With SevenNet-l3i5 (machine-learned potential), we obtain for PtBiAs in P213 a bulk modulus of 95 GPa. With PBEsol, we obtain for the ordered Mg₀.₅Zn₀.₅SiO₃ (001) surface in C2/c (9.9 Å film) a surface energy of 1.25 J/m2. Calculations on substitutional copper on the molybdenum site in A15 trimolybdenum silicide (1 in 24) with rVV10 (remark: doubtful: it includes the strain energy of another functional's geometry) yield a substitution energy of 1.76 eV. Calculations on the Ag₄TeO₅ (001) surface in I4/m (5.9 Å film) with r²SCAN yield a surface energy of 0.76 J/m2. With TASK, we obtain for zinc-blende BePo in F-43m a mean electron mass of 0.34 m_e. Calculations on substitutional selenium on the nitrogen site in AlTi₂N in P6₃/mmc (1 in 8) with PBEsol yield a substitution energy of 4.96 eV. Calculations on CuNi₂Pt₄Co in P4mm with LDA yield a density of states within about 0.4 eV of the Fermi level of 1.312 states/eV per atom, a spin polarisation near the Fermi level of -27.69 % and a largest spin moment on one atom of 1.811 μB. Calculations on a neutral vacant aluminum site in Al₂CuIr in Fm3̄m (32-atom cell) with MS-PBEl yield a density of states within about 0.4 eV of the Fermi level of 0.354 states/eV per atom. Calculations on the (112̄0) surface plane of FeCN₂ (iron(II) carbodiimide) in P6₃/mmc (6.1 Å film) with r²SCAN (remark: not the ground state; doubtful) yield a surface energy of 0.57 J/m2. Calculations on Ta2Mo13 in P-1 with PBEsol yield a density of states within about 0.4 eV of the Fermi level of 0.565 states/eV per atom. With PBEsol, we obtain for Fe₉Y₂Lu in R3̄m a computed band gap of 0.00 eV. As measured, bulk GeI2 (P-3m1) has a band gap of 2.59 eV (optical measurement). With HISS, we obtain for a sheet of GeI₂ (germanium diiodide) in R3̄m (1 layer) a computed smallest direct gap of 3.473 eV and a hole mass (harmonic mean over directions) of 0.743 m_e. Calculations on a neutral Ti-on-Hf antisite (next to 6 N) in Hf3Ti2C2N3 in R-3m (40-atom cell, from the pure elements) with PBEsol yield a defect formation energy of 0.07 eV. Calculations on Pt₃RhSr₂Si₄ in P4̄m2 with AM05 yield a density of states within about 0.4 eV of the Fermi level of 0.479 states/eV per atom. With r²SCAN, we obtain for a neutral vacant palladium site (site 4 of 5) in Pd₁₄VSc in P4/mmm (32-atom cell, from the pure elements) a defect formation energy of 1.42 eV. With HSE06, we obtain for neutral interstitial lithium in GaIn₂NaF₆ in Fm3̄m (40-atom cell) a computed widest gap near the Fermi level of 3.798 eV and a computed gap between filled and empty levels of 0.000 eV. With PET-OMat-S+D3(BJ) (machine-learned potential), we obtain for ordered Zn₀.₂Cd₀.₂Hg₀.₆S₀.₄Te₀.₆ in Pm a highest zone-centre vibration of the computed cell of 301.8 cm⁻¹ and an energy of mixing from Cd2Hg3S2Te3 and Zn2Hg3S2Te3 in the R3m structure of -1.802 meV/atom. Calculations on Al₄CdAs₄Se in R3m with r²SCAN yield a mean electron mass of 0.34 m_e. Calculations on the Ni₃PtCo₄ (112̄0) surface in R3m (3.8 Å film) with PBEsol yield a largest spin moment on one atom of 1.983 μB. With HSE06, we obtain for the (010) surface of RhCoCuAl3 in Amm2 (8.3 Å film) a computed band gap of 0.00 eV. With LDA, we obtain for substitutional platinum on the nickel site in NiRh₅Ta₂ in Pbam (1 in 4) (remark: doubtful: it includes the strain energy of another functional's geometry) a substitution energy of -0.65 eV. With PBEsol, we obtain for Co₅MnGe₃ in P6₃/mcm (remark: not the ground state) a density of states within about 0.4 eV of the Fermi level of 1.052 states/eV per atom, a spin polarisation near the Fermi level of -15.88 % and a largest spin moment on one atom of 2.359 μB. Calculations on neutral interstitial niobium in NbTe₅ in Cmcm (36-atom cell, Nb-rich) with r2SCAN+rVV10 (remark: doubtful: it includes the strain energy of another functional's geometry) yield a defect formation energy of -0.19 eV. Calculations on substitutional molybdenum on the germanium site in GeSe₂ (germanium diselenide) in I4̄2d (1 in 10) with optB88-vdW (remark: doubtful: it includes the strain energy of another functional's geometry) yield a substitution energy of 0.65 eV. Calculations on BeGeSb2 in I-42d with PBEsol yield a shear modulus (Hill average) of 36.93 GPa, a Young's modulus (Hill average) of 91.28 GPa, an elastic constant C11 of 93.42 GPa, an elastic constant C12 of 40.81 GPa, an elastic constant C13 of 38.88 GPa and an elastic constant C33 of 94.44 GPa. Calculations on W substituting for V in Ti3VC2P2 in P3m1 (1 in 4) with rev-vdW-DF2 (remark: doubtful: it includes the strain energy of another functional's geometry) yield a substitution energy of 0.52 eV. With HSE06, we obtain for the Al₂IrHf (010) surface in Cmcm (14.3 Å film) (remark: doubtful: it includes the strain energy of another functional's geometry) a surface energy of 1.99 J/m2. Calculations on NiTiSc in Pnma with PBEsol yield a volume of 16.3 Å³/atom. With PBEsol, we obtain for a (001) film of ZrCr₂S₄ (about 11 Å thick (on the ordered crystal's own axes), with O for the outermost S) a mean distance to the nearest neighbour of 2.172 Å, a height between the outermost atoms of 8.907 Å and a distance from a replaced site to the nearest atom of the rest of the film of 1.965 Å. With rev-vdW-DF2, we obtain for ordered Ta₀.₇₅Nb₀.₂₅W₂ in P3m1 a density of states within about 0.4 eV of the Fermi level of 0.501 states/eV per atom. With optB88-vdW, we obtain for a neutral vacant molybdenum site (next to 5 Ge and 5 Si) in Mo₃Ge₄Si₂ in C2/m (27-atom cell) a density of states within about 0.4 eV of the Fermi level of 0.208 states/eV per atom. With r2SCAN+SOC, we obtain for substitutional indium on the scandium site in SnScTe in P4/nmm (1 in 8) a substitution energy of 3.15 eV.